First-principles data

| formula | space group | system | method | remark | energy of formation [eV/atom] | observed |
|---|---|---|---|---|---|---|
| β-InSe | - | ultrathin sheet, 1 ML | r2SCAN+D3(BJ)-ATM | - | -0.62 | - |
| WMoS$_{3}$O | Amm2, no. 38 | - | PBEsol | - | -0.80 | - |
| ordered Cd$_{0.75}$Zn$_{0.25}$Cl$_{2}$ | C2/m, no. 12 | ultrathin sheet, 1 ML | MACE-MPA-0+D3(BJ) (machine-learned potential) | - | -1.23 | - |
| Ni$_{2}$Pd$_{2}$Pt$_{2}$Si$_{3}$ | Amm2, no. 38 | - | SevenNet-l3i5 (machine-learned potential) | doubtful: it relaxed to a cell whose proportions differ from the given one's by over 8% | -0.61 | - |
| AlTaO4 | I41md | - | PBE | doubtful: it includes the strain energy of another functional's geometry | -2.84 | - |
| CoAuSi2 | Pmn21 | - | PBEsol | - | -0.22 | - |
| Au$_{2}$Ag | P$\bar{3}$m1, no. 164 | - | r2SCAN | - | -0.05 | - |
| Ni$_{3}$PdGeSi$_{3}$ | Pm, no. 6 | - | PBEsol | - | -0.52 | - |
| Au$_{4}$PbSiP$_{4}$ | Amm2, no. 38 | - | PET-OMat-S (machine-learned potential) | - | -0.03 | - |
| Sn₂Pb₄SeSTe₄ | Cm | - | PBEsol | - | -0.37 | - |
| PtCu$_{3}$ | P2/m, no. 10 | - | r2SCAN | doubtful: it includes the strain energy of another functional's geometry | -0.09 | PtCu3 (Pm-3m): formation enthalpy -43.19 kJ/mol (powder, direct synthesis calorimetry) |
| W$_{2}$MoSi$_{6}$ | C2/m, no. 12 | - | MACE-MPA-0 (machine-learned potential) | - | -0.41 | - |
| Bi$_{6}$Te$_{6}$SeS$_{2}$ | - | ultrathin sheet | PET-MAD-S 1.6 (machine-learned potential) | - | -0.33 | - |
| Hf$_{2}$Zr$_{6}$C$_{3}$N$_{5}$ | C2, no. 5 | - | PBE | - | -1.50 | - |
| ordered AlAs$_{0.75}$P$_{0.25}$ | P$\bar{4}$3m, no. 215 | - | PBE | doubtful: it includes the strain energy of another functional's geometry | -0.52 | - |
| WSSe | Cm, no. 8 | ultrathin sheet, 1 ML | r2SCAN+D3(BJ) | - | -0.71 | - |
| AgGaOS | Pmm2, no. 25 | - | vdW-DF-cx | - | -0.86 | - |
| CaZrBi$_{2}$ | R$\bar{3}$m, no. 166 | - | PET-OMAD-S (machine-learned potential) | - | -0.60 | - |
| AgSe3 | Im-3m | - | PBEsol | - | 0.00 | - |
| AuPdZn$_{2}$ | Fm$\bar{3}$m, no. 225 | - | LDA | doubtful: it includes the strain energy of another functional's geometry | -0.37 | - |
| CuSnP$_{2}$ | I$\bar{4}$2d, no. 122 | - | PBE | - | -0.03 | - |
| InGa$_{2}$Al$_{3}$P$_{6}$ | Cm, no. 8 | - | MS2 | doubtful: it includes the strain energy of another functional's geometry | -0.55 | - |
| AlGa$_{3}$Te$_{2}$Se$_{2}$ | Cm, no. 8 | - | PET-OMat-S+D3(BJ) (machine-learned potential) | - | -0.42 | - |
| ordered Cd$_{0.5}$Zn$_{0.5}$Br$_{2}$ | C2/m, no. 12 | ultrathin sheet, 1 ML | PBE+D3(BJ) | - | -0.97 | - |